Computed values

Task: estimate the r2SCAN result for a (001)-oriented Sc8C2N3 surface in C2/m, monoclinic (outermost layer a half layer of N, subsurface 3 Sc).
Answer: work function φ 4.33 eV

Q: What does r2SCAN give for a (001)-oriented Ga10PdBa2 surface in I4/mmm, tetragonal (outermost layer Ga, subsurface 2 Ga and Ga)?
A: The work function φ is 4.22 eV.

Task: estimate the r2SCAN result for a (101)-oriented Pr5GeSi2 surface in I4/mcm, tetragonal (outermost layer a half layer of Pr, subsurface Pr and Si).
Answer: work function φ 2.71 eV

Task: estimate the r2SCAN result for a (010)-oriented Al5Co6Sc surface in Cmmm, orthorhombic (outermost layer ScCo2Al, subsurface Co2Al2).
Answer: work function φ 4.06 eV

Task: estimate the r2SCAN result for a (101)-oriented Rh6CrMg5 surface in Immm, orthorhombic (outermost layer a half layer of Rh, subsurface 2 Mg, 2 Rh and MgCr).
Answer: work function φ 3.95 eV

Q: What does r2SCAN give for a (100)-oriented Al4IrEuSi2 surface in P4/mmm, tetragonal (outermost layer EuIrAl2, subsurface Al2Si2)?
A: The work function φ is 4.00 eV.

Q: What does r2SCAN give for a (101)-oriented Zn3Tb surface in Pnma, orthorhombic (outermost layer TbZn, subsurface Zn)?
A: The work function φ is 3.59 eV.

Q: What does r2SCAN give for the (211) surface of Ir3Ge7 in Im-3m (ending in 4 Ge over 2 Ge)?
A: The work function φ is 4.89 eV.

Q: What does r2SCAN give for a (001)-oriented AlGa2PtLa surface in Imm2, orthorhombic (outermost layer La, subsurface Ga)?
A: The work function φ is 2.56 eV.

Task: estimate the r2SCAN result for a (10-10)-oriented ordered V2Ga0.5Al0.5N surface in P-6m2, hexagonal (outermost layer Ga (out of V2Ga), subsurface 2 V (out of V2Al) and 2 N).
Answer: work function φ 3.95 eV

Task: estimate the r2SCAN result for a (010)-oriented Y4C5 surface in Pbam, orthorhombic (outermost layer Y, subsurface C and Y).
Answer: work function φ 3.05 eV

Task: estimate the r2SCAN result for the (001) surface of B4C in Cm (ending in 2 B over BC).
Answer: work function φ 5.14 eV

Q: What does r2SCAN give for a (100)-oriented L12 Pd3Y surface in Pm-3m, cubic (outermost layer 2 Pd, subsurface YPd)?
A: The work function φ is 4.82 eV.

Task: estimate the r2SCAN result for a (103)-oriented Au2ThGe2 surface in I4/mmm, tetragonal (outermost layer Au, subsurface Ge).
Answer: work function φ 3.99 eV

Task: estimate the r²SCAN+rVV10 result for a (100)-oriented AgGeSeS2 surface in C2/m, monoclinic (outermost layer S, subsurface S and Ag).
Answer: work function φ 5.51 eV

Q: What does r2SCAN give for a (211)-oriented skutterudite Ru4BaSb12 surface (outermost layer Sb, subsurface Sb and Sb)?
A: The work function φ is 4.77 eV.

Q: What does r2SCAN give for a (211)-oriented alpha-tantalum metal surface (outermost layer Ta, subsurface Ta)?
A: The work function φ is 3.94 eV.
When it is measured, the work function is 4.45 eV ((211) face).

Q: What does r2SCAN give for a (110)-oriented Zn5Ag3 surface in Cmmm, orthorhombic (outermost layer a half layer of AgZn, subsurface Ag)?
A: The work function φ is 4.52 eV.

Q: What does r²SCAN+rVV10 give for a (100)-oriented niobium trisulfide-HP surface in P21/m, monoclinic (outermost layer S, subsurface S, Nb, 2 S and S)?
A: The work function φ is 6.16 eV.

Task: estimate the r2SCAN result for a (10-11)-oriented Be5Zr surface in P6/mmm, hexagonal (outermost layer ZrBe2, subsurface Be).
Answer: work function φ 3.90 eV

Q: What does r2SCAN give for a (100)-oriented Rh3NdC surface in Pm-3m, cubic (outermost layer NdRh, subsurface Rh2C)?
A: The work function φ is 3.26 eV.

Task: estimate the r2SCAN result for a (100)-oriented Cr2MoC surface in Cmcm, orthorhombic (outermost layer Cr2MoC, subsurface Cr2MoC).
Answer: work function φ 4.09 eV

Task: estimate the r2SCAN result for the (11-1) surface of Ca3LaIr in C2/m (ending in Ca over Ca and CaLa).
Answer: work function φ 2.65 eV

Task: estimate the r2SCAN result for the (011) surface of Ni4Sn3Sb in Pmm2 (ending in Sb over 2 Ni).
Answer: work function φ 4.71 eV

Task: estimate the r2SCAN result for the (110) surface of stannite Cu2ZnGeSe4 in I-42m (ending in ZnGeSe2 over Cu2Se2).
Answer: work function φ 5.42 eV

Task: estimate the r2SCAN result for a (0001)-oriented Bi3Sc5S surface in P63/mcm, hexagonal (outermost layer Sc (out of Sc2S), subsurface Sc3Bi3).
Answer: work function φ 2.93 eV

Q: What does r2SCAN give for a (101)-oriented Pd4Ti2HfSb4 surface in I-42m, tetragonal (outermost layer Sb, subsurface Pd)?
A: The work function φ is 4.64 eV.

Q: What does r²SCAN+rVV10 give for a (001)-oriented SrSb2 surface in P21/m, monoclinic (outermost layer Sb, subsurface Sr)?
A: The work function φ is 2.97 eV.

Task: estimate the r2SCAN result for the (10-1) surface of Cr4Al11 in P-1 (ending in Al over Al and CrAl3).
Answer: work function φ 4.28 eV

Task: estimate the r2SCAN result for a (100)-oriented Al11Mn4 surface in P-1, triclinic (outermost layer Al, subsurface 2 Al).
Answer: work function φ 4.35 eV

Q: What does r2SCAN give for a (110)-oriented AgCu4Tb surface in F-43m, cubic (outermost layer TbCu2Ag, subsurface 2 Cu)?
A: The work function φ is 3.30 eV.

Q: What does r2SCAN give for a (10-11)-oriented TiP-type zirconium monophosphide surface (outermost layer P, subsurface Zr and P)?
A: The work function φ is 4.06 eV.